Calculated properties

When CdZnSe2 (P-4m2) (light: sun, lifetime: 1, gap: HSE06, bands: semilocal) is calculated with HSE06, with r2SCAN's spin-orbit correction, the calculated band gap in the cell is 1.77 eV. When CdZnSe2 (alloy, F-43m) is measured, the band gap is 2.1 eV (experimental value quoted from Adachi's 2009 compilation).